First-principles data

Fe2Co3Ge (P-3m1); DFT (PBEsol); magnetic moment 1.62 μB per atom
SrCa2Au (#99); r²SCAN+SOC; calculated band gap 0.00 eV
Sc2Al3 (#83); optB88-vdW; N(E) within ~0.2 eV of E_F 0.655 states/eV per atom
MnIrCoSi (F-43m), at 12 GPa; DFT (r2SCAN) (remark: without LO-TO splitting); highest optical phonon frequency at Γ 317 1/cm
Ru4CoAl5 (#123); DFT (r2SCAN); unit cell dimension a 2.960 angstrom; c-axis lattice parameter 14.74 angstrom; density 7.692 g/cm³; mean nearest-neighbor separation 2.553 angstrom
ZnO, shear strain of +4.5% between the [1-100] and [11-20] directions; hybrid DFT (HSE06) (remark: without LO-TO splitting); highest optical phonon frequency at Γ 549 1/cm; vs experiment: unstrained ZnO (P63mc): highest zone-centre phonon 551.7 cm⁻¹ (single crystal, 10 K, inelastic neutron scattering)
RhAsSe (#198), at 5 GPa; DFT (r2SCAN); softest optical mode frequency at q = 0 (negative if unstable) 131.8 1/cm; direction-averaged optical dielectric constant 18.13; direction-averaged n(0) 4.258; birefringence (n_e − n_o) 0.000
NaRb2TlF6 (#148), biaxially strained by -2.25% in the (0001) plane, cell otherwise fixed; DFT (r2SCAN); ΔE vs. the undeformed cell 5.512 meV per atom; average of the two in-plane principal stresses (tension taken as positive) -2.459 GPa
AgCuGa2TeS3 (#8); DFT (r2SCAN); average nearest-neighbor distance around Te (CN = 4) 2.648 angstrom; average nearest-neighbor distance around S (CN = 4) 2.370 angstrom
Ti2CoAl3 (#123); MACE-MPA-0 (machine-learned potential); bulk modulus K 148 GPa
Cs2K2AuCl3 (P4/mmm); r²SCAN+SOC (remark: doubtful); average electron effective mass 1.21 m₀
K2H6SiO6 (#148); DFT (PBEsol); elastic stiffness constant C33 55.77 GPa; elastic stiffness constant C44 27.15 GPa; ν_VRH 0.331; longitudinal acoustic velocity (polycrystalline average) 4.958 km/s; polycrystalline transverse sound velocity 2.491 km/s; Debye temperature from elastic constants 399.2 K
Se2S (#5), (010) biaxial strain, ε = +2.4%; PBEsol+D3; calculated minimum direct band gap 1.118 eV
TaNO (C2/m); hybrid DFT (HSE06); unit cell dimension a 13.04 angstrom; length of lattice vector b 3.854 angstrom; c-axis lattice parameter 6.704 angstrom; density 8.728 g/cm³; mean nearest-neighbor separation 1.942 angstrom; β (conventional cell) 107.6 degrees; vs experiment: a = 12.931, b = 3.874, c = 6.698 Å (powder X-ray diffraction, on the paper's own axes)
K2NaP (#216); MACE-MPA-0 (machine-learned potential); formation enthalpy -0.20 eV atom⁻¹
Cs4OBrI (#107); hybrid DFT (HSE06); calculated minimum direct band gap 1.892 eV